{"compound": "Rb2Cu2Mn2Te3S", "space_group": "C2", "method": "PBEsol", "remark": "not the ground state", "computed band gap [eV]": 0.00}
{"compound": "Ba4SSe3 (11-20) surface", "space_group": "R-3m", "system": "slab thickness = 11.5 Å", "method": "PBEsol", "computed band gap [eV]": 1.48}
{"compound": "Y2PdCuAl4 (010) surface", "space_group": "Amm2", "system": "slab thickness = 8.5 Å", "method": "HSE06", "computed band gap [eV]": 0.00}
{"compound": "Mg2ScPd2", "space_group": "P-3m1", "system": "(10-11) surface, 12.7 Å film", "method": "r2SCAN", "computed band gap [eV]": 0.00}
{"compound": "CsKAu2", "space_group": "P4/mmm", "method": "PBEsol", "computed band gap [eV]": 0.00}
{"compound": "SrAg2InGa (010) surface", "space_group": "Imm2", "system": "slab thickness = 8.9 Å", "method": "HSE06", "computed band gap [eV]": 0.00}
{"compound": "Hf3TiP4", "system": "(11-20) film, about 7 Å thick, with As for the outermost P", "method": "r2SCAN", "computed band gap [eV]": 0.00}
{"compound": "RbI2", "space_group": "I4/mmm", "method": "LDA", "computed band gap [eV]": 1.34}
{"compound": "Ba3LaO4 (010) surface", "space_group": "Pmn2_1", "system": "slab thickness = 7.6 Å", "method": "HSE06", "computed band gap [eV]": 0.00}
{"compound": "NbRhPt3", "system": "film, in (001) orientation,, t_film ≈ 8 Å, surface ∥ parent {110}_tet, V replacing the outermost Nb", "method": "PBEsol", "computed band gap [eV]": 0.00}
{"compound": "Y3NiIn5", "system": "film, in (10-10) orientation,, thickness t ≈ 13 Å (ordered-cell indices)", "method": "HISS", "computed band gap [eV]": 0.00}
{"compound": "Ca4N2BrI (11-20) surface", "space_group": "R-3m", "system": "slab thickness = 5.6 Å", "method": "HSE06", "computed band gap [eV]": 1.31}
{"compound": "YMnFeSi2 (100) surface", "space_group": "I-4m2", "system": "slab thickness = 5.8 Å", "method": "r2SCAN", "computed band gap [eV]": 0.00}
{"compound": "PdAl4Si (110) surface", "space_group": "I4_1/amd", "system": "slab thickness = 4.2 Å", "method": "HSE06", "computed band gap [eV]": 0.00}
{"compound": "MgCuP", "space_group": "P6_3mc", "method": "HSE06", "computed band gap [eV]": 1.00}
{"compound": "Mg2AgGaSe2S2", "space_group": "Fmm2", "method": "LDA (VWN)", "computed band gap [eV]": 1.55}
{"compound": "TiZrSeTe3", "space_group": "P1", "method": "HSE06+D3(BJ)", "computed band gap [eV]": 0.00}
{"compound": "K3Ag3As2", "space_group": "R-3m", "method": "TM", "computed band gap [eV]": 1.00}
{"compound": "PtAg (110) surface", "space_group": "P4/nmm", "system": "slab thickness = 3.9 Å", "method": "HSE06", "computed band gap [eV]": 0.00}
{"compound": "Mg3Zr2 (10-11) surface", "space_group": "R-3m", "system": "slab thickness = 11.0 Å", "method": "HSE12s", "computed band gap [eV]": 0.00}
{"compound": "TiMoCo6Al4", "space_group": "I4/mmm", "method": "r2SCAN", "computed band gap [eV]": 0.00}
{"compound": "calcium zirconate (CaZrO3)", "system": "film, in (010) orientation,, ~10 Å thick, indexed on the ordered crystal's axes, outermost Ca replaced by Zn", "method": "PBEsol", "computed band gap [eV]": 2.34}
{"compound": "Rh2Sn (001) surface", "space_group": "Pnma", "system": "slab thickness = 4.0 Å", "method": "SOGGA", "computed band gap [eV]": 0.00}
{"compound": "PtPdCu2", "space_group": "Fm-3m", "system": "(110) surface, 10.5 Å film", "method": "PBEsol", "computed band gap [eV]": 0.00}
{"compound": "tetragonal CeC2", "space_group": "I4/mmm", "method": "HSE06", "computed band gap [eV]": 0.00, "experiment": "band gap 0 eV (CaC2 type, metallic, no gap)"}
{"compound": "LiAgPb2Te2F2", "space_group": "P-4m2", "method": "HSE12", "computed band gap [eV]": 1.80}
{"compound": "InGaS2", "space_group": "Cm", "system": "2D slab, 3L", "method": "r²SCAN+D3(BJ)", "computed band gap [eV]": 2.12}
{"compound": "InGaP2", "space_group": "Cm", "method": "r²SCAN+SOC", "computed band gap [eV]": 1.45, "experiment": "Ga0.5In0.5P (alloy, F-43m): band gap 1.85 eV (direct)"}
{"compound": "Ag2MnCr2S6 (010) surface", "space_group": "C2/m", "system": "slab thickness = 15.4 Å", "method": "PBEsol", "computed band gap [eV]": 0.00}
{"compound": "La3ZnIn2", "space_group": "P4/mmm", "system": "(101) surface, 10.8 Å film", "method": "HSE06", "computed band gap [eV]": 0.00}
{"compound": "GeSi5", "space_group": "P2/c", "system": "(001) surface, 16.4 Å film, hydrogen-capped", "method": "LDA", "remark": "doubtful: the cell's symmetry or starting geometry may have kept it from a lower structure", "computed band gap [eV]": 0.69}
{"compound": "half-Heusler lithium magnesium nitride (110) surface", "system": "slab thickness = 3.5 Å", "method": "GW (G₀W₀@r²SCAN)", "computed band gap [eV]": 2.57, "experiment": "bulk LiMgN (alloy, Fm-3m): band gap 3.3 eV"}